- Na2SeO4 in Cmcm, -1.5% uniaxial strain along [010]: r²SCAN a 5.887 angstrom, b-axis length 9.056 angstrom, c-axis lattice parameter 7.100 angstrom, mass density 3.315 g cm⁻³, avg. NN distance rNN 1.832 angstrom, minimum first-shell coordination distance d_min of O 1.642 angstrom; vs lab value: unstrained Na2SeO4 (Fddd): density 3213 kg/m³ (290 K)
- LaTaN2O in Fmmm, No. 69, started as C2/m: HSEsol absorption edge at α = 10 μm⁻¹ 2.190 eV, R(589 nm) 29.58 %, n(589 nm) 3.325, extinction coefficient κ (λ = 589 nm) 0.425, n(193 nm) 2.054, extinction coefficient κ (λ = 193 nm) 1.375
- nickelous oxide in R-3m, No. 166, +1.5% uniaxial strain along [1-100], other dimensions held: TM (remark: doubtful) hole effective mass mh* harmonically averaged over directions 0.915 m₀; vs lab value: unstrained NiO (rocksalt, Fm-3m): hole mass 6 m_e
- BeCd6Se5Te2 in R3m, No. 160: PET-MAD-S 1.6 (machine-learned potential) bulk modulus 47 GPa
- MgZnSe2 in P3m1: GGA-PBEsol average electron effective mass 0.13 m₀
- ordered SnS0.25Se0.25Te0.5 in C2/m, No. 12: vdW-DF2 V/N 34.0 A^3/atom
- Mg2Hg2ZnTe5 in R3m, R3m order with 25% unlike pairs: r²SCAN V/N 33.4 A^3/atom
- Pb2TiTaO6 in P4/mmm, No. 123: r²SCAN DOS near EF (about ±0.2 eV) 0.302 states/eV per atom
- ordered Sn1.25Si0.75Pb in P3m1, No. 156, at 0.5 GPa: GGA-PBEsol V/N 32.2 A^3/atom
- Hf3Si3N8 in C2, No. 5: r²SCAN average electron effective mass 0.69 m₀
- Au8Zn2Al in C2/m, -3% biaxial strain in the (100) plane: r2SCAN+SOC DOS near EF (about ±0.4 eV) 0.268 states/eV per atom
- potassium hexafluoropalladate(IV) in Fm-3m, No. 225: DD-PBE0 calculated minimum direct band gap 7.827 eV
- Ga3AsBi2 in P4/mmm, No. 123: HSE calculated band gap 0.00 eV
- CuSnBi in R-3m: r²SCAN (remark: doubtful) DOS near EF (about ±0.2 eV) 0.361 states/eV per atom
- Sr2TiPt4Ga3 in P-4m2, No. 115: SevenNet-l3i5 (machine-learned potential) (remark: without LO-TO splitting) top zone-centre optical mode 199 cm^-1
- indium orthotantalate in Cmcm, No. 63, -1.6% biaxial strain in the (001) plane: GGA-PBEsol hole effective mass mh* harmonically averaged over directions 1.442 m₀, strain energy 3.727 meV atom⁻¹, direction-averaged in-plane stress σip (positive for tension) -2.507 GPa
- V10Ru in C2/m, No. 12, +2% biaxial strain in the (001) plane: r²SCAN DOS near EF (about ±0.4 eV) 1.231 states/eV per atom, strain energy 4.599 meV atom⁻¹, direction-averaged in-plane stress σip (positive for tension) 2.841 GPa
- CrNbCN in P4/mmm, +2.4% biaxial strain in the (001) plane: TPSS magnetic moment 0.00 Bohr magnetons per atom
- ordered Hf2.5Ti1.5Cr3 in Pm, No. 6: GGA-PBEsol DOS near EF (about ±0.4 eV) 1.217 states/eV per atom
- V2MoGe2 in P4/mbm, No. 127, -1% biaxial strain in the (110) plane: r2SCAN+SOC DOS near EF (about ±0.2 eV) 0.801 states/eV per atom
- RhCoRu2Ni2 in Cm, No. 8, at 8 GPa: MACE-MPA-0 (machine-learned potential) V/N 12.2 A^3/atom
- NaFeP in P4/nmm, No. 129: MACE-MPA-0 (machine-learned potential) C44 35.75 GPa, Hill-averaged Poisson ratio 0.140, longitudinal acoustic velocity (polycrystalline average) 5.075 km s⁻¹, speed of sound (shear waves, polycrystal) 3.283 km s⁻¹, ΘD (elastic) 424.4 K
- TiNiO3 in R3c, No. 161: r²SCAN (remark: not the ground state) a 5.011 angstrom, c-axis lattice parameter 13.81 angstrom, mass density 5.126 g cm⁻³, avg. NN distance rNN 1.896 angstrom; vs lab value: TiNiO3 (R-3): density 5.08 g/cm³; TiNiO3 (R3c): a = 5.021, c = 13.84 Å (film, high-resolution X-ray diffraction)
- Tl2AgRhCl6 in Fm-3m, No. 225: SCAN average electron effective mass 0.43 m₀